Q: What does LDA give for hexagonal GaN?
A: The CBM effective mass is 0.16 m_e.
In experiments on GaN (P63mc), the electron mass is 0.23 m_e (wurtzite, infrared spectroscopy).

Q: What does PBE give for ordered Hg$_{0.5}$Zn$_{0.5}$S (R3m)?
A: The CBM effective mass is 0.06 m_e.

Q: What does LDA give for orthorhombic CaCl$_2$ (Pnnm)?
A: The CBM effective mass is 0.84 m_e.

Task: estimate the PBE result for WMoSe$_2$S$_2$ (P-6m2) (superlattice, 2/2 stacking).
Answer: CBM effective mass 0.64 m_e

Task: estimate the PBEsol result for Sr$_2$Ca$_2$As$_2$O (Cmm2) (superlattice, 2/2 stacking).
Answer: CBM effective mass 0.26 m_e

Task: estimate the PBEsol result for strontium titanium tin oxide (Sr$_2$TiSnO$_6$) (P4/mmm) (remark: doubtful).
Answer: CBM effective mass 0.64 m_e

Q: What does r²SCAN+rVV10 give for zinc tin oxide (ZnSnO$_2$) (P4/nmm) (superlattice, 2/2 stacking)?
A: The CBM effective mass is 0.37 m_e.

Task: estimate the GFN1-xTB (tight binding) result for tungsten sulfide (WS$_2$) (P6$_3$/mmc) (remark: doubtful).
Answer: CBM effective mass 0.86 m_e

Task: estimate the GLLB-SC result for wurtzite GaAs.
Answer: CBM effective mass 0.05 m_e
In experiments on GaAs (zincblende, F-43m), the electron mass is 0.068 m_e.

Task: estimate the LDA result for Mg4SSeTe2 (No. 99).
Answer: CBM effective mass 0.25 m_e

Q: What does PBE give for rubidium lanthanum zirconium oxide (RbLaZr$_2$O$_6$) (Amm2) (remark: doubtful)?
A: The CBM effective mass is 0.79 m_e.

Task: estimate the revPBE result for B$_2$PSb (R3m).
Answer: CBM effective mass 0.31 m_e

Task: estimate the PBEsol result for Al$_2$PBr (Pmn2$_1$).
Answer: CBM effective mass 0.93 m_e

Q: What does optB88-vdW give for potassium lanthanum titanium oxide (KLaTi$_2$O$_6$) (Pmm2) (remark: doubtful)?
A: The CBM effective mass is 0.67 m_e.

Task: estimate the PBE result for Mg2Zn2SSe2Te (P-421m) (2 + 2 superlattice).
Answer: CBM effective mass 0.15 m_e

Task: estimate the PBE result for InGaAl2P4 (P-4m2) (1 + 1 superlattice) (remark: doubtful).
Answer: CBM effective mass 0.19 m_e

Task: estimate the r2SCAN result for Zn4TeSSe2 (P3m1) (1 + 1 superlattice).
Answer: CBM effective mass 0.14 m_e

Task: estimate the PBE result for In$_3$AlAs$_2$P$_2$ (Pmm2) (superlattice, 2/2 stacking).
Answer: CBM effective mass 0.04 m_e

Q: What does PBEsol+D3(BJ) give for CuAu-ordered AlGaN2 (P-4m2) (1 + 1 superlattice)?
A: The CBM effective mass is 0.25 m_e.

Q: What does GFN1-xTB (tight binding) give for SiGeC6 (P-4m2) (1 + 1 superlattice)?
A: The CBM effective mass is 0.78 m_e.

Task: estimate the LDA result for WMoS$_2$TeSe (P3m1) (superlattice, 1/1 stacking).
Answer: CBM effective mass 0.52 m_e

Q: What does PBE give for calcium lead chloride (CaPbCl$_4$) (R-3m) (superlattice, 1/1 stacking)?
A: The CBM effective mass is 0.73 m_e.

Task: estimate the PBE+SOC result for BaFCl (P4/nmm).
Answer: CBM effective mass 0.62 m_e

Task: estimate the r2SCAN result for HfSnCO (R3m) (remark: doubtful).
Answer: CBM effective mass 0.87 m_e

Q: What does PBEsol give for aluminum lanthanum yttrium oxide (Al$_2$LaYO$_6$) (R-3) (superlattice, 2/2 stacking)?
A: The CBM effective mass is 1.66 m_e.

Task: estimate the PBEsol result for cubic LaAlO3 (Pm-3m).
Answer: CBM effective mass 0.52 m_e

Q: What does LDA give for SbAsS2I2 (Pmc21) (4 + 4 superlattice)?
A: The CBM effective mass is 0.30 m_e.

Q: What does GLLB-SC give for cubic perovskite BaTiO$_3$?
A: The CBM effective mass is 0.77 m_e.
In the lab, BaTiO3 (phase not stated) shows an electron mass of 10 m_e (smallest effective mass, slightly oxygen-deficient).

Q: What does PBE give for Cd2Zn2S3Te (Pmm2)?
A: The CBM effective mass is 0.10 m_e.

Task: estimate the PBE result for hafnium tin oxide (HfSnO$_4$) (P2$_1$/c).
Answer: CBM effective mass 0.37 m_e

Q: What does PBEsol give for barium strontium titanium oxide (BaSrTi$_2$O$_6$) (P4/mmm) (superlattice, 1/1 stacking)?
A: The CBM effective mass is 0.56 m_e.

Q: What does MS2 give for In2AlGaP2As2 (Pm) (3 + 3 superlattice)?
A: The CBM effective mass is 0.08 m_e.